According to LDA, NaLiSrGeS4 (space group I-4) has an average electron effective mass of 0.51 m0. According to PBE+D3(BJ), the neutral point defect O_{i} in trigonal tellurium (27-atom host supercell) has a maximum host-atom displacement Δr_max of 0.417 Å. At the r2SCAN level, orthorhombic As2 In3 Sb1 (space group Cmc21) shows a mean atomic volume of 30.6 Å3/atom. According to LDA, the (010) surface of Pt3S2Se4 (space group Cm) (7.4 Å film) has an average distance from each atom to its closest neighbor of 2.359 Å, a height difference between the highest and lowest nuclei in the film of 6.087 Å and a minimum distance between any two atoms of 2.225 Å. According to r2SCAN, the point defect Cl_{C} in 211 MAX phase vanadium aluminium carbide (dopant: Cl, 12.5%) has an average DOS within approximately ±0.4 eV of the Fermi level of 0.590 states/eV per atom. At the PBE level, In substituting for Si (site 1 of 2) in HfTiSi2C4 (space group P3m1) (1 in 8) shows a theoretical maximum bandgap in the neighbourhood of the Fermi energy of 0.741 eV and a theoretical occupied-unoccupied gap of 0.000 eV. According to PBE, the point defect Cu_{Ru} (site 3 of 3) in hexagonal Pt1 Ru5 (space group P-6m2) (doped at 1 in 20, biaxially strained by +1.5% in the (0001) plane) has a lattice parameter along the a axis of 2.776 Å, a cell parameter along the c axis of 12.90 Å, an average distance from the dopant site to its 12 nearest neighbors of 2.718 Å and a ΔV/V (per-atom volumes) of -0.217 %. According to PBE, the (001) facet of tetragonal Cu2 Rh1 (space group I4/mmm) (slab thickness = 5.5 Å) has a surface energy γ of 1.52 J/m^2. At the PBEsol level, monoclinic Ge1 Si1 Sn1 (space group C2/m) shows a mean atomic volume of 25.3 Å3/atom. According to PW91, triclinic Ge1 Hf1 O8 Si2 (space group P-1) has a theoretical bandgap energy of 2.51 eV. According to r2SCAN, the (100) facet of orthorhombic Ge1 Ni1 Pt1 Si1 (space group Pmn21) (slab thickness = 3.5 Å) has an average DOS within approximately ±0.2 eV of the Fermi level of 0.622 states/eV per atom. At the PBE level, the (11-20) facet of rhombohedral Hg1 N2 Sn1 (space group R3m) (slab thickness = 5.4 Å) (remark: doubtful: the gap is so narrow that the bands may be crossed or inverted) shows a theoretical bandgap energy of 0.07 eV. According to AM05, the (11-20) facet of trigonal Ni1 Ru2 (space group P-3m1) (slab thickness = 6.6 Å) has an average DOS within approximately ±0.2 eV of the Fermi level of 1.415 states/eV per atom. At the PBE level, monoclinic B1 Rb1 Se3 (space group P21/c) shows a theoretical Eg (direct) of 1.673 eV. According to LDA, the (100) facet of orthorhombic ordered Ga0.5Al0.5N (space group Pmn21) (slab thickness = 9.5 Å) (remark: doubtful: it includes the strain energy of another functional's geometry) has a surface energy γ of 2.21 J/m^2. According to LDA, a freestanding sheet of rhombohedral Be2 I1 P1 (space group R3m) (3 layers thick) (remark: doubtful) has a conduction band minimum below the vacuum level of 5.31 eV. At the PET-OMAD-S (machine-learned potential) level, monoclinic Al2 B4 N3 P3 (space group Cm) shows a formation enthalpy of -0.37 eV per atom. According to PW91, the (10-10) facet of hexagonal lead sulphide (space group P63mc) (slab thickness = 3.6 Å) (remark: doubtful: it includes the strain energy of another functional's geometry) has a surface energy γ of 0.31 J/m^2. When BaHCl (P4/nmm) is measured, a = 4.408, c = 7.202 Å (diffraction) and the density is 4.08 g/cm³ (PbClF type, 298 K). At the PBE level, PbFCl-type barium hydride chloride shows a lattice parameter along the a axis of 4.426 Å, a cell parameter along the c axis of 7.297 Å, a theoretical density of 4.037 g/cm3, an average distance from each atom to its closest neighbor of 2.874 Å and a H–neighbour distance averaged over the 4 closest atoms of 2.679 Å. According to LDA, the (001) surface of GdN (space group Fm-3m) (9.8 Å film) has an average DOS within approximately ±0.2 eV of the Fermi level of 0.032 states/eV per atom, a spin polarization P close to the Fermi level of 48.97 % and a highest spin moment of any atom of 6.799 Bohr magnetons. At the PBE level, the neutral point defect Si_{Se} in tetragonal Hg1 Se4 Si1 Zn1 (space group I-4) (35-atom supercell, referenced to the pure elements) shows a formation enthalpy of 2.11 eV. According to LDA, orthorhombic Fe1 Ge1 Mn2 (space group Ama2) has a total magnetic moment per atom of 1.35 Bohr magnetons per atom. In experiments on Ru (P63/mmc), the shear modulus is 172 GPa. In experiments on Ru (hcp, P63/mmc), the Young's modulus is 413.8 GPa. At the PBEsol level, fcc elemental ruthenium shows an average DOS within approximately ±0.4 eV of the Fermi level of 1.073 states/eV per atom, a Hill shear modulus of 198.3 GPa, a modulus of elasticity (Hill average) of 498.7 GPa, a c11 of 519.4 GPa, a c12 of 254.8 GPa and a c44 of 260.1 GPa. According to r2SCAN, the (100) facet of tetragonal O6 Pb1 Sr1 Ti1 Zr1 (space group I-4) (slab thickness = 5.7 Å) has an ionization energy of 5.04 eV.